4H-SnS2 [P6_3mc] / GW (G0W0@PBE) / calculated band gap 1.92 eV [measured: band gap = 2.22 eV (4-layer polytype, optical absorption)]